Computed values

Formula, Symmetry, Case, experimental value, Method, Computed band gap Eg [eV]
rhombohedral Cs₂N₂Te, No. 166, -, -, MS2, 1.57
Na2ZnSnSe4, I-42m, -, -, r2SCAN, 1.14
hexagonal Al₃Pd₂Sc, No. 191, -, -, HSE06, 0.00
Hf3Ru6InGa2, Immm, -, -, r2SCAN, 0.00
tetragonal CuGe₂MnY, No. 119, under uniaxial strain of -1.5% in the [110] direction, -, HISS, 0.00
SrBr3, P-1, -, -, PBEsol+D3, 1.84
orthorhombic GeN₄PbSi, No. 74, -, -, M05, 2.52
monoclinic Cd₂HgMgSSe₃, No. 6, -, -, HSE06, 1.42
cubic F₆HfSr, No. 225, -, -, B3LYP, 9.47
LiNbO3-type LiO₃Ta, -, -, band gap 4.7 eV, PBEsol, 3.70
triclinic O₅V₂, No. 2, at 3 gigapascals, O5V2 (Pmmn) at ambient pressure: band gap 2.3 eV, GW (G0W0 from HSE06), 3.58
MgO, F-43m, -, "MgO (rocksalt, Fm-3m): band gap 7.77 eV (300 K)", GW (G0W0 from LDA), 6.06
cubic AsNiZn, No. 216, -, -, HSEsol, 0.00
rhombohedral Al₂InN₅Sc₂, No. 166, "under biaxial strain of -3.6% in the (0001) plane, other dimensions fixed", -, HSE06, 1.69
orthorhombic CaO₆PbZr₂, No. 44, -, -, DD-PBE0+SOC, 4.38
monoclinic CCaO₃, No. 12, -, -, r2SCAN+D3(BJ), 5.01
K2NiF4-type CdCl₄Cs₂, -, -, "CdCl4Cs2 (Ruddlesden-Popper n=1, I4/mmm): optical gap 4.91 eV (nanostructure, 11 nm, diffuse reflectance UV-vis)", MN12-SX, 4.51
cubic AlNbO₄, No. 216, -, -, B1WC, 6.58
monoclinic HfO₇Si₂Sn, No. 5, -, -, PBEsol, 3.07
monoclinic I₄InNaRb₂, No. 10, -0.75% biaxial strain parallel to (100), -, LDA, 2.62
orthorhombic Ag₂B, No. 58, same cell size and shape as Pd₂B, -, r2SCAN-L, 0.00
hexagonal AgF₂Na, No. 194, -, -, DD-RSH-CAM, 6.66
monoclinic As₂Cs₂LiNa₃, No. 6, -, -, HSE06, 0.85
Zn3Al2S5Se, R3, -1.5% biaxial strain in the (0001) plane, -, RS-DDH, 3.86